Calculated properties

Formula, Symmetry, Functional, Remark, Cell volume per atom [Å³ per atom], measured
Zr5S2, C2/c, MACE-MPA-0 (machine-learned potential), doubtful: it relaxed to a cell whose proportions differ from the given one's by over 8%, 19.9, -
NbCoB2, Pnma, r²SCAN+rVV10, -, 9.4, volume = 9.72 Å³/atom (diffraction)
Al2Te5, I4/m, LDA, -, 29.3, -
Sc2SbSe, Pnma, r²SCAN+rVV10, -, 23.1, -
Hf3Co, Pm-3n, BEEF-vdW, -, 18.9, -
VMoRu, P4/nmm, r2SCAN, -, 14.2, -
Hg3SSe2, Cmc2_1, Stillinger-Weber (force field), -, 27.1, -
Ti2CuPt2, Fmm2, PBEsol, -, 14.4, -
Ir3Zn2, R-3m, PET-OMAD-S (machine-learned potential), -, 13.8, -
YNiAlGa, Cmc2_1, vdW-DF3-opt2, -, 17.2, -
W3Ni2Al3, P-62m, SevenNet-0 (machine-learned potential), -, 14.5, -
HfRh3In2, Cmmm, MACE-MPA-0 (machine-learned potential), doubtful: it relaxed to a cell whose proportions differ from the given one's by over 8%, 17.0, -
La8SiGe7, Cm, PBEsol, -, 25.8, -
B2PSb, R3m, r²SCAN-L, -, 14.9, -
Ba2CPNBr2, Cm, PBEsol, -, 29.3, -
BaPdO3, C2/m, PBEsol, -, 14.6, -
Mg4AgIn5, P4/mmm, PET-MAD-S 1.6 (machine-learned potential), -, 21.9, -
CsRb2Cr3Se6, Cm, r²SCANh, -, 25.4, -
CoAgCu2, R3m, r2SCAN, -, 13.0, -
ZrTaC, P2/m, HSE06, -, 15.4, -
Mg6Bi2N, Fm-3m, MACE-MPA-0 (machine-learned potential), -, 20.8, -
La2Mo2C3, C2/m, r2SCAN, -, 16.5, -
Ti4Cu9Ag3, Pm-3m, MACE-MPA-0 (machine-learned potential), -, 14.2, -
1T-PtS2, -, PET-MAD-S 1.6+D3(BJ) (machine-learned potential), -, 18.5, volume = 18.26 Å³/atom (diffraction)